compound	space group	system	theory	remark	result	observed
Fe3 Ni4 Pt1	R-3m, rhombohedral	neutral point defect Va_Ni (next to 6 Fe and 6 Ni), 32 atoms per supercell	DFT-r2SCAN	doubtful	M_tot per cell 48.28 μB	-
Al3 Cu4	R-3, rhombohedral	-	TM	-	density of states within about 0.4 eV of the Fermi energy 0.189 states/eV per atom	-
BaZn2Bi2	I4/mmm	(100) surface, 5.0 Å film	DFT-HSE06	-	density of states within about 0.2 eV of the Fermi energy 0.542 states/eV per atom	-
O3 Ti1 Tl2	Pnma, orthorhombic	(1 0 0) surface plane, 18.9 Å thick film	DFT-r2SCAN	doubtful: the cells may differ in a second way, such as a distortion that only some of them made, so their differences needn't come from the stated change	calculated band gap 2.53 eV	-
In1 N3 Sc2	Pmmn, orthorhombic	(0 1 0) surface plane, 6.8 Å thick film	r2SCAN+SOC	-	EA 2.53 eV	-
Rb2AsOF5	I4mm	(100) surface, 8.9 Å film	N12	doubtful: it includes the strain energy of another functional's geometry	surface formation energy 0.11 J m-2	-
Mo2 Se1 Te7 Ti2	P3m1, trigonal	-	rVV10	-	density of states within about 0.4 eV of the Fermi energy 0.445 states/eV per atom	-
Ag2SbTe2Se	Cmc21	(110) surface, 12.4 Å film	DFT (LDA)	doubtful: it includes the strain energy of another functional's geometry	surface formation energy 0.29 J m-2	-
Pd1 Ti1 Zr1	P4/mmm, tetragonal	neutral point defect Va_Ti, 54 atoms per supercell	DFT (LDA)	-	density of states within about 0.4 eV of the Fermi energy 0.891 states/eV per atom	-
Cs1 F6 K1 Se1	P312, trigonal	neutral point defect K_i, pure-element reservoirs, 27-atom supercell	DFT-PBEsol	-	E_f -0.20 eV	-
Cs1 I2 K1 O12 Ti2	C2, monoclinic	-	DFT (LDA)	doubtful	hole conductivity effective mass (directional harmonic mean) 3.863 mₑ	-
Ca2ZnGa4Al3	P-4m2	neutral Ga interstitial, 30-atom cell	DFT-r2SCAN	-	density of states within about 0.4 eV of the Fermi energy 0.243 states/eV per atom	-
B2 Ni5 Zr1	Immm, orthorhombic	(1 0 0) surface plane, 8.4 Å thick film	r2SCAN+rVV10	doubtful: it includes the strain energy of another functional's geometry	surface formation energy 2.95 J m-2	-
Mg2 N3 P1	Cmc21, orthorhombic	point defect Y_Mg, 1 out of 16	DFT-r2SCAN	-	calculated maximum gap around the Fermi energy 3.374 eV; calculated energy separation between the highest filled and lowest empty states 0.397 eV	undoped Mg2 N3 P1 (Cmc21): band gap 5.3 eV (powder, N K-edge X-ray emission and absorption spectroscopy)
Fe1 Ni1 Zr4	I422, tetragonal	point defect Co_Ni, 1 out of 4	SevenNet-0 (machine-learned potential)	-	substitution energy 0.10 eV	-
Ag3 Cu2	R-3m, rhombohedral	-	DFT-PBEsol	-	density of states within about 0.4 eV of the Fermi energy 0.285 states/eV per atom	-
O1 P1 Rh1 Y1	P4/nmm, tetragonal	-	MACE-MPA-0 (machine-learned potential)	-	cell volume per atom 15.6 Å3/atom	-
Hf1 S3	P21/m, monoclinic	point defect Mg_Hf, 12.5% Mg doping	mTASK	doubtful: the cells may be in different spin or electronic states, so their differences needn't come from the stated change	M_tot per cell 1.989 μB; max. atomic spin moment m_s 0.335 μB	-
Mn1 Ni5	Cmmm, orthorhombic	(1 0 0) surface plane, 7.0 Å thick film	DFT-PBEsol	doubtful	spin polarization ratio near the Fermi energy -45.93 %	-
orthorhombic CaTiO3	Pnma	Cu substituting for Ca, 1 in 8	r2SCAN+D3(BJ)-ATM	-	substitution energy 6.87 eV	-
Bi2Te3-type In2Te3	R-3m	Nb substituting for In, 1 in 14	BEEF-vdW	-	density of states within about 0.4 eV of the Fermi energy 0.315 states/eV per atom	-
Ba1 Sn2 Te3	P-1, triclinic	-	DFT (LDA)	doubtful	hole conductivity effective mass (directional harmonic mean) 0.162 mₑ	-
Al1 Fe1	Imma, orthorhombic	-	DFT-r2SCAN	-	cell volume per atom 12.7 Å3/atom	Al1 Fe1 (Pm-3m): volume 12.32 Å³/atom (diffraction)
As2 Ir1 Sc6	P-62m, hexagonal	(10-10) surface plane, 12.6 Å thick film	DFT-HSE06	-	calculated band gap 0.00 eV	-
ordered Ba0.5Ca0.5	P4/nmm, tetragonal	(1 1 0) surface plane, 9.9 Å thick film	DFT-HSE06	doubtful: it includes the strain energy of another functional's geometry	surface formation energy 0.38 J m-2	-
Nb4 Si3 W1	I4/mcm, tetragonal	(1 0 0) surface plane, 9.9 Å thick film	DFT-HSE06	-	density of states within about 0.2 eV of the Fermi energy 0.535 states/eV per atom	-
Au1 Pt4 Sn1	P21/m, monoclinic	(0 0 1) surface plane, 20.8 Å thick film	DFT-r2SCAN	-	E_vac − E_F 5.11 eV	-
Ag2 Sr1 Zn1	R3m, rhombohedral	-	DFT-r2SCAN	-	heat of formation -0.19 eV per atom	-
Rh1 Sn2	I4/mcm, tetragonal	-	DFT (LDA)	-	density of states within about 0.4 eV of the Fermi energy 0.414 states/eV per atom	-
Ga2 N3 Sc1	Cmc21, orthorhombic	-	r2SCAN+D3(BJ)-ATM+SOC	-	calculated minimum direct energy gap 2.951 eV	-
C4 Nb1 Ta6 V1	P3m1, trigonal	neutral vanadium-on-niobium antisite, pure-element reservoirs, 48-atom supercell	MACE-MPA-0+D3(BJ) (machine-learned potential)	-	E_f 0.34 eV	-
Ag1 Pt1 Sc1	P21/m, monoclinic	-	HSE12+SOC	-	density of states within about 0.4 eV of the Fermi energy 0.370 states/eV per atom	-